DFT results

- RuBiO3 in R3c, No. 161: DFT-PBE formation energy -0.9 eV/atom
- Hg5MgS6 in P3m1, No. 156: PET-OMat-S (machine-learned potential) formation energy -0.3 eV/atom
- TiZrCaBaO6 in F-43m, No. 216: DFT-PBEsol formation energy -3.3 eV/atom
- GeBi3SbS7 in P3m1, No. 156: rVV10 formation energy -0.4 eV/atom
- WTaS2Se2 in P3m1, No. 156: PBE+D3(BJ) formation energy -0.9 eV/atom
- Bi4NO4Cl in C2/m, No. 12: SevenNet-0 (machine-learned potential) formation energy -0.8 eV/atom
- Sn2ZnNi in P-3m1, No. 164: MS2 (remark: doubtful: it includes the strain energy of another functional's geometry) formation energy -0.2 eV/atom
- B2 LiCl: PET-OMAD-S (machine-learned potential) (remark: doubtful: it includes the strain energy of another functional's geometry) formation energy -1.6 eV/atom [measured: LiCl (Fm-3m): formation enthalpy -408.5 kJ/mol, or -2.117 eV/atom (compiled standard enthalpy)]
- Y4O3S3 in P2/m, No. 10: DFT-r2SCAN formation energy -2.9 eV/atom
- PbSnSTe in Amm2: MS2 (remark: doubtful: it includes the strain energy of another functional's geometry) formation energy -0.3 eV/atom
- GeSi3 in C2: MACE-MPA-0 (machine-learned potential) formation energy 0.1 eV/atom
- antiperovskite Co4N, FM: vdW-DF-cx formation energy 0.0 eV/atom
- Mo7Co in Cmmm: DFT-PBEsol formation energy 0.1 eV/atom
- GdDyBe2 in Pbcm, No. 57: PBE+U formation energy 0.1 eV/atom
- Fe2RbO6 in Fd-3m, No. 227: RPBE (remark: doubtful: it includes the strain energy of another functional's geometry) formation energy -1.0 eV/atom
- cubic perovskite KMnF3 in Pm-3m: DFT-PBEsol formation energy -2.5 eV/atom
- cubic TaKO3, initialized in the P4/mbm phase: MACE-MPA-0 (machine-learned potential) formation energy -2.8 eV/atom [measured: formation enthalpy -2.919 eV/atom (perovskite, powder, calorimetry)]
- SnGeO4 in Pmn21: MACE-MPA-0 (machine-learned potential) formation energy -1.8 eV/atom
- BiAuSe2 in P3m1, No. 156: MACE-MPA-0 (machine-learned potential) formation energy -0.1 eV/atom
- CaIn2BiP in P63mc: PBE+D4 formation energy -0.4 eV/atom
- BiInN2 in R-3m: DFT (LDA) (remark: doubtful: it includes the strain energy of another functional's geometry) formation energy 0.3 eV/atom
- Ge4S5TeSe2 in Cm, No. 8: DFT-PBEsol formation energy -0.2 eV/atom
- beta-BiI in C2/m, No. 12, C2/m starting geometry (form 1): MACE-MPA-0 (machine-learned potential) (remark: doubtful: it includes the strain energy of another functional's geometry) formation energy -0.4 eV/atom [measured: formation enthalpy -13.33 kcal/mol, or -0.289 eV/atom (298 K)]
- Nb3Sb in Pm-3n, No. 223: PET-OMat-S (machine-learned potential) formation energy -0.3 eV/atom